trigonal AgBr6K2Rh (space group P-3m1, #164)
functional: HSE06
calculated band gap: 2.26 eV

orthorhombic Si4TaTi (space group Amm2, #38), spin-orbit: if heavy
functional: Eliashberg theory (on r2SCAN's linear response, with PBEsol's spin-orbit correction)
superconducting temperature by isotropic Eliashberg theory: 2.2 K
superconducting temperature by anisotropic Eliashberg theory in r2SCAN, with any correction for spin-orbit coupling: 2.6 K
electron-phonon coupling λ: 0.52
logarithmic mean energy of the phonons that couple in r2SCAN, with any correction for spin-orbit coupling: 24.6 meV
Sommerfeld coefficient γ in r2SCAN, with any correction for spin-orbit coupling: 9.19 mJ/(mol K²)
London penetration depth without defects in r2SCAN, with any correction for spin-orbit coupling: 59 nm

orthorhombic Br2I2Ta(103) (space group Immm, #71)
functional: r2SCAN+rVV10
surface energy: 0.23 J/m2

hexagonal OSeSrZn (space group P63mc, #186)
functional: r²SCAN
volume: 20.7 Å³/atom

Li2Ti4O9 (space group C2/m)
functional: r2SCANh
electronic permittivity: 3.89
lowest optical vibration at Γ: 86 cm⁻¹
highest vibration at Γ, with the longitudinal shift: 998 cm⁻¹

trigonal Ga3NbO14Si2Sr3 (space group P321, #150)
functional: r²SCAN
density: 4.63 g/cm³
energy above competing phases: -15 meV/atom
cohesive energy: 5.91 eV/atom
lab value: density 4.65 g/cm³ (langasite type, single crystal, 298 K)

tetragonal GaO6Sr2Ta (space group I4/m, #87)
functional: Boltzmann equation in r2SCAN
share of the lattice thermal conductivity that is tunnelling between modes at 300 K by the Boltzmann equation in r2SCAN: 11.95 %
ratio of the best direction's lattice thermal conductivity to the worst's at 300 K by the Boltzmann equation in r2SCAN: 1.24
lattice thermal conductivity in its worst direction at 300 K by the Boltzmann equation in r2SCAN: 4.24 W/(m K)
mean width of the phonons, as a share of their frequency, at 300 K by the Boltzmann equation in r2SCAN: 3.05 %
mean lattice thermal conductivity at 300 K by the Boltzmann equation in r2SCAN: 4.57 W/(m K)
mean lattice thermal conductivity in r2SCAN at 300 K in grains of 20 nm: 3.37 W/(m K)

NaCl-type AsCe
functional: r²SCAN
shear modulus: 46 GPa
Young's modulus: 110 GPa

monoclinic CrPS3 (space group C2/m, #12)
functional: r2SCAN+rVV10
density: 3.11 g/cm³
energy above competing phases: 70 meV/atom
cohesive energy: 3.90 eV/atom

rhombohedral BaOTeZn (space group R3m, #160)
functional: r²SCAN
calculated band gap: 2.41 eV

hexagonal B6NbV2 (space group P6/mmm, #191), spin-orbit: if heavy
functional: r²SCAN
phonon-limited resistivity at 300 K along the best direction in r2SCAN, with any correction for spin-orbit coupling: 10.06 μΩ cm
ratio of the highest to the lowest resistivity by direction in r2SCAN, with any correction for spin-orbit coupling: 1.18
phonon-limited resistivity at 77 K by Ziman's formula in r2SCAN, with any correction for spin-orbit coupling: 0.57 μΩ cm
rise of the phonon-limited resistivity with temperature at 300 K in r2SCAN, with any correction for spin-orbit coupling: 0.472 % per K
Drude lifetime of the electrons at 300 K in r2SCAN, with any correction for spin-orbit coupling: 12.6 fs
plasma energy in r2SCAN, with any correction for spin-orbit coupling: 6.05 eV

orthorhombic Pd2SnY (space group Pnma, #62)
functional: r²SCAN
volume: 20.5 Å³/atom
lab value: Pd2SnY (Fm-3m): volume 18.81 Å³/atom (diffraction)

Sb (space group Im-3m), (211) surface
functional: r2SCAN+rVV10
surface energy: 0.18 J/m2

tetragonal CdLaOSb (space group P4/nmm, #129)
functional: r²SCAN
formation energy: -1.93 eV/atom

orthorhombic CNTi2 (space group Imma, #74)
functional: PBEsol
bulk modulus: 286 GPa

rhombohedral O12Te3W (space group R-3, #148)
functional: r2SCAN+rVV10
Debye mean of the sound speeds: 4.33 km/s
highest sound speed in any direction: 8.03 km/s
lowest sound speed in any direction: 3.16 km/s
acoustic impedance of a polycrystal: 42.4 MRayl
least lattice thermal conductivity at 300 K by Cahill's model: 1.30 W/(m K)